Calculated properties

RuNi2Al3 (P4/mmm) | DFT-PBEsol (remark: without LO-TO splitting) | highest optical phonon frequency at Γ 381 1/cm
Cd5S2SeTe2 (C2/m) | MACE-MPA-0 (machine-learned potential) (remark: without LO-TO splitting) | highest optical phonon frequency at Γ 203 1/cm
Al7P5Sb2 (R3m) | PET-OMat-S (machine-learned potential) (remark: without LO-TO splitting) | highest optical phonon frequency at Γ 436 1/cm
CsRb2Au3P2 (R-3m) | DFT-PBEsol (remark: without LO-TO splitting) | highest optical phonon frequency at Γ 330 1/cm
PtAl6Ge2 (P-62m) | PET-OMAD-S (machine-learned potential) (remark: without LO-TO splitting) | highest optical phonon frequency at Γ 340 1/cm
Hg2Cd4S3Se3 (P3m1), constrained to the Hg2Zn4S3Se3 lattice | DFT-HSE06 (remark: without LO-TO splitting) | highest optical phonon frequency at Γ 348 1/cm
Hf2PtSe6 (P-3m1), constrained to the Hf2PtS6 lattice | optB88-vdW (remark: without LO-TO splitting) | highest optical phonon frequency at Γ 255 1/cm
Ta2W2Ag (I4/mmm), constrained to the Ta2W2Ru lattice | MACE-MPA-0 (machine-learned potential) (remark: without LO-TO splitting) | highest optical phonon frequency at Γ 167 1/cm
Mg2As2O7 (magnesium pyroarsenate) (C2/m), under an applied pressure of 15 GPa | DFT-r2SCAN (remark: without LO-TO splitting) | highest optical phonon frequency at Γ 1100 1/cm; vs expt.: Mg2As2O7 (C2/m) at ambient pressure: highest zone-centre phonon 1006 cm⁻¹ (powder, highest infrared absorption maximum)
Mg2Zn3S2Te3 (R3m) | DFT-r2SCAN (remark: without LO-TO splitting) | highest optical phonon frequency at Γ 334 1/cm
BN (boron nitride) (Fmm2), under an applied pressure of 2 GPa | rev-vdW-DF2 (remark: without LO-TO splitting) | highest optical phonon frequency at Γ 1352 1/cm; vs expt.: BN (hexagonal, AA' stacking, P63/mmc) at ambient pressure: highest zone-centre phonon 1366 cm⁻¹ (Raman spectroscopy)
CaAu2Ga3 (P6/mmm) | DFT-HSE06 (remark: without LO-TO splitting) | highest optical phonon frequency at Γ 230 1/cm